Calculated properties

With the RPA on the bulk modulus (on r2SCAN's orbitals), we obtain for TiCoRuGa in F-43m, no. 216 a RPA bulk modulus of 206 GPa. With AFQMC on cohesion (against r2SCAN+rVV10), we obtain for Ga2AlAsSe3 in Cm, no. 8 a change in cohesive energy on going from DFT to auxiliary-field QMC of -0.07 eV atom⁻¹. Calculations on lacroixite (NaAl(PO4)F) with r2SCAN+rVV10 yield a magnetization M of 0.00 μB per atom. Calculations on Cu2HgSiSe2S2 in C2, no. 5 with r2SCAN+rVV10 yield an average volume per atom of 20.5 A^3/atom. Calculations on HgAu2SiS4 in I-42m, no. 121 with r2SCAN meta-GGA yield a theoretical density of 7.08 g/cc, a decomposition energy (negative if stable) of 177 meV per atom and a cohesive energy of 3.20 eV atom⁻¹. Calculations on the NdCdIn2(311) surface in P4/mmm, no. 123 with r2SCAN meta-GGA yield an electron work function of 3.54 eV. Calculations on ZrTa2C2 in C2/c, no. 15 with r2SCAN meta-GGA yield a compression modulus of 228 GPa. With spin-polarised G0W0@HSE06, we obtain for sodium iron trifluoride (NaFeF3) in Cmcm, no. 63 (start: HSE06) a HSE06+G0W0 offset of the lowest empty d level above the conduction band minimum of 1.23 eV. With PBEsol+DMFT at 600 K with a fixed double counting, paramagnetic, we obtain for V3Ga2N in P4132 (double counting: fixed, bands: pbesol, kelvin: 600) a band gap of the paramagnetic state from DMFT of 0.0 eV, a m*/m_band (DMFT) of 1.32, a DMFT electronic specific heat coefficient per formula unit of 9.6 mJ/(mol K²), a largest screened local moment along one axis from paramagnetic DMFT of 0.23 μ_B and a max. local √⟨m_z²⟩ (DMFT) of 1.83 μ_B. With PBEsol+DMFT at 600 K, paramagnetic, we obtain for A-site-ordered perovskite CaCu3Mn4O12 (double counting: following, kelvin: 600) a band gap of the paramagnetic state from DMFT of 1.4 eV, a largest screened local moment along one axis from paramagnetic DMFT of 2.90 μ_B and a max. local √⟨m_z²⟩ (DMFT) of 3.12 μ_B. With HSE06 hybrid DFT, we obtain for Zr2Se3S3 in Pm, no. 6 a calculated bandgap energy of 1.27 eV. Calculations on LaPdCuSi2 in I-4m2, no. 119 (pH: 7) with a Pourbaix diagram (r2SCAN, with tabulated energies of ions and oxides) yield a Gibbs free energy relative to the stable Pourbaix phases at 1.23 V and pH 7 of 5.28 eV atom⁻¹, a proportion of atoms other than O and H forming aqueous or gaseous species at 1.23 V and pH 7 of 60 % and a V(O-containing solid products)/V(parent) at pH 7, E = 1.23 V of 0.5. With AFQMC on the volume (with the RPA's size correction), we obtain for Mg2Si2AsP3 in C2 a B_AFQMC of 77.6 GPa, an AFQMC equilibrium volume of 21.30 A^3/atom and an AFQMC volume correction of -0.7 %. In the lab, KBiP2S6 (P21) shows an optical gap of 2.3 eV (give or take 0.1, at room temperature, by diffuse reflectance, on a powder) and a band gap of 2.3 eV (powder, 295 K, UV-vis diffuse reflectance). Calculations on KBiP2S6 in P21, no. 4 with HSE06 hybrid DFT yield a calculated direct gap Eg^dir of 3.14 eV and a calculated E_gap with SO coupling of 2.29 eV. Calculations on CrVW2O8 in C2/m, no. 12 with r2SCAN+U yield a theoretical density of 7.67 g/cc and a decomposition energy (negative if stable) of -2 meV per atom. With r2SCAN meta-GGA, we obtain for Ba2Pd12Ge7 in P-6, no. 174 an average volume per atom of 17.6 A^3/atom. Calculations on Th3OsC3 in Cmcm, no. 63 with the RPA on the volume (on r2SCAN's orbitals) yield an equilibrium volume V0 within the random phase approximation (RPA) of 18.36 A^3/atom. With HSE06 hybrid DFT, we obtain for Tl3MnO6 in R-3 a magnetization M of 0.10 μB per atom. Calculations on the ScCoGe3(021) surface in Cmmm, no. 65 (nonmagnetic calculation) with r2SCAN meta-GGA yield a surface energy σ of 1.24 J m⁻². Calculations on Sr2Rh2Si in C2/c, no. 15 with r2SCAN meta-GGA yield a magnetization M of 0.00 μB per atom. Calculations on the YCuPb(0001) surface in P63mc, no. 186 with r2SCAN meta-GGA yield a surface energy σ of 1.36 J m⁻². With r2SCAN meta-GGA, we obtain for the ZrTi2Ni(110) surface in Cmcm, no. 63 (nonmagnetic calculation) a surface energy σ of 2.27 J m⁻². With PBEsol+DMFT at 600 K, paramagnetic, we obtain for Li2Sr2Nb3O10 in I4/mmm, no. 139 a m*/m_band (DMFT) of 1.16, a DMFT electronic specific heat coefficient per formula unit of 12.3 mJ/(mol K²), an instantaneous local moment from dynamical mean-field theory of 1.424 μ_B, a long-time local moment from DMFT of 0.19 μ_B and a band gap of the paramagnetic state from DMFT of 0.0 eV. Calculations on YI2Cl in C2/m, no. 12 with diffusion Monte Carlo on cohesion (with LDA's fixed nodes) yield a cohesive energy E_coh from diffusion quantum Monte Carlo of 4.07 eV atom⁻¹.